Computed values

rVV10 predicts that AgC2S2O6F6 (space group P-1) has a cell volume per atom of 13.8 Å^3/atom. In the lab, it shows a volume of 13.86 Å³/atom (293 K, diffraction). r2SCAN+D3(BJ) predicts that SiTe2 (space group No. 72) has a cell volume per atom of 34.7 Å^3/atom. HISS gives AlGa3SbN3 (space group No. 6) a cell volume per atom of 15.4 Å^3/atom. HSE06 gives Na2InBi (space group Cmcm) a cell volume per atom of 29.6 Å^3/atom. r2SCAN gives SnZn2SiSb3P (space group No. 1) a cell volume per atom of 27.0 Å^3/atom. OFR2 gives 1T-PdSe2 (+1% strain applied along the [0001] axis) a cell volume per atom of 19.8 Å^3/atom. As measured, unstrained PdSe2 (Pbca) has a volume of 21.20 Å³/atom (diffraction). r2SCAN gives Zn4RhIrSi2 (space group No. 187) a cell volume per atom of 14.6 Å^3/atom. PET-OMat-S (machine-learned potential) predicts that V3B4 (space group No. 71) (-1% strain applied along the [100] axis) has a cell volume per atom of 8.5 Å^3/atom. When unstrained V3B4 (Immm) is measured, the volume is 8.52 Å³/atom (diffraction). PET-OMat-S (machine-learned potential) gives MgAlPSe (space group R3m) a cell volume per atom of 23.6 Å^3/atom. r2SCAN predicts that Ba2CaSr3F6 (space group C2/m) has a cell volume per atom of 26.2 Å^3/atom. PBEsol gives B20 NiSi (space group No. 198) (+2.4% strain applied along the [111] axis) a cell volume per atom of 11.2 Å^3/atom. Experimentally, unstrained NiSi (Pnma) has a volume of 12.10 Å³/atom (diffraction). r2SCANh gives Al3B2As5 (space group No. 160) ((10-10) in-plane biaxial strain of -1.2%) a cell volume per atom of 18.7 Å^3/atom. PBEsol predicts that GaCoBa2 (space group No. 160) (+0.5% strain applied along the [11-20] axis) has a cell volume per atom of 33.2 Å^3/atom. HISS gives HgAgNaSiTe4 (space group No. 82) a cell volume per atom of 33.0 Å^3/atom. EAM (force field) gives PtTiZr (space group No. 129) a cell volume per atom of 18.9 Å^3/atom. PBEsol gives Pt3CaB2 (space group No. 191) a cell volume per atom of 13.8 Å^3/atom. r2SCAN predicts that Mg3BeSeTe3 (space group No. 8) has a cell volume per atom of 28.9 Å^3/atom. r2SCAN+rVV10 predicts that ZnHgPb2Te4 (space group No. 25) (remark: doubtful: it relaxed to a cell whose proportions differ from the given one's by over 8%) has a cell volume per atom of 37.0 Å^3/atom. optB88-vdW gives SnCSi (space group No. 156) a cell volume per atom of 18.0 Å^3/atom. r2SCAN predicts that AlInTiSc (space group No. 139) has a cell volume per atom of 19.3 Å^3/atom. PBEsol predicts that Ti3Cu (space group Immm) has a cell volume per atom of 15.1 Å^3/atom. In experiments on Ti3Cu (P4/mmm), the volume is 15.53 Å³/atom (diffraction). HSE06 predicts that BiMgK (space group No. 129) has a cell volume per atom of 33.8 Å^3/atom. r2SCAN predicts that NaO (space group No. 194) has a cell volume per atom of 12.2 Å^3/atom. As measured, NaO (P-62m) has a volume of 12.40 Å³/atom (diffraction). HSE06 gives Nb2Ta3V (space group R-3m) a cell volume per atom of 17.8 Å^3/atom.